With revPBE+D3(BJ), we obtain for a two-dimensional structure of LaOI (space group P4/nmm, no. 129) (1-layer) an ionization potential of 6.5 eV.

With GGA-PBE, we obtain for a neutral interstitial hydrogen atom (H_i) in c-Si (32-atom supercell, referenced to the pure elements) a formation enthalpy of 1.5 eV.

With GGA-PBE, we obtain for the (11-20) surface of GaAl2Sb3 (space group P3m1) (6.6 Å film) a mean NN distance of 2.690 Å, a distance between the top and bottom atomic planes of the slab of 4.932 Å and a min. internuclear distance of 2.677 Å.

Measurements on bulk SiO2 (P42/mnm) find an optical gap of 8.75 eV (single crystal, 290 K, optical absorption threshold). With HSE06@PBE, we obtain for a (0001)-oriented surface of α-quartz SiO2 (space group P3_221, no. 154) (thickness t = 5.5 Å) a calculated minimum direct band gap of 5.441 eV.